| Compound | Space group | Case | Functional | Remark | Result | expt. |
|---|---|---|---|---|---|---|
| WCu | Pmmn, no. 59 | - | HSE06 | doubtful: it includes the strain energy of another functional's geometry | energy of formation 0.43 eV per atom | - |
| Ta3Al5 | Fmm2 | - | PBEsol | - | lowest optical phonon at the zone centre (negative if imaginary) 53.96 cm⁻¹; electron-phonon coupling constant λ 1.016; electrons' mean free path at 300 K 2.009 nm | - |
| WO3 | P4/nmm | - | r2SCAN | - | volume 13.9 Å³ per atom | volume = 13.83 Å³/atom (diffraction) |
| Ba3SiO | Imma, no. 74 | pressure: 6 GPa | HSE06 | - | calculated band gap 0.22 eV | Ba3SiO (orthorhombic inverse perovskite, Pnma) at ambient pressure: band gap = 0.62 eV (ceramic, 300 K, diffuse reflectance) |
| LiSeO3F | C2/m | - | rVV10 | - | volume 13.8 Å³ per atom | - |
| Ir4In4AlB | C2/m, no. 12 | - | PBEsol | - | density of states within about 0.2 eV of the Fermi level 0.329 states/eV per atom | - |
| KCa2InBr6 | R3, no. 146 | - | LDA | doubtful: it includes the strain energy of another functional's geometry | energy of formation -1.95 eV per atom | - |
| SrPb2F6 | Immm, no. 71 | - | PBEsol | - | energy of formation -2.88 eV per atom | - |